DFT results

orthorhombic cadmium stannate (+2.4% shear strain between [001] and [010]) was studied in CHGNet 0.3.0+D3(BJ) (machine-learned potential) (remark: without LO-TO splitting), where its top zone-centre optical mode equals 540 cm^-1.

Within PET-MAD-S 1.6 (machine-learned potential), SrZn₂CdGa (I4mm) (remark: without LO-TO splitting) is found to have a top zone-centre optical mode of 180 cm^-1.

Experiment gives unstrained HfO2 (P21/c) a highest zone-centre phonon of 773 cm⁻¹ (Raman scattering). Within DFT-r2SCAN, monoclinic HfO2 (P21/c) (+3% shear strain between [100] and [010]) (remark: without LO-TO splitting) is found to have a top zone-centre optical mode of 776 cm^-1.

TiTa₃Si₂ (Fmm2) was studied in DFT-PBEsol (remark: without LO-TO splitting), where its top zone-centre optical mode equals 444 cm^-1.

Within DFT-PBEsol, BaCdIn₃ (I4̄m2) (-2% uniaxial strain along [100]) (remark: without LO-TO splitting) is found to have a top zone-centre optical mode of 164 cm^-1.

Within GFN1-xTB (tight binding), ordered PbSe₀.₅Te₀.₅ (P4/nmm) (remark: without LO-TO splitting) is found to have a top zone-centre optical mode of 166 cm^-1.

CuAg (Fd3̄m) was studied in PET-OMAD-S (machine-learned potential) (remark: without LO-TO splitting), where its top zone-centre optical mode equals 262 cm^-1.

CuIn3P2Se2 (P-4m2) was studied in DFT (LDA) (remark: without LO-TO splitting), where its top zone-centre optical mode equals 331 cm^-1.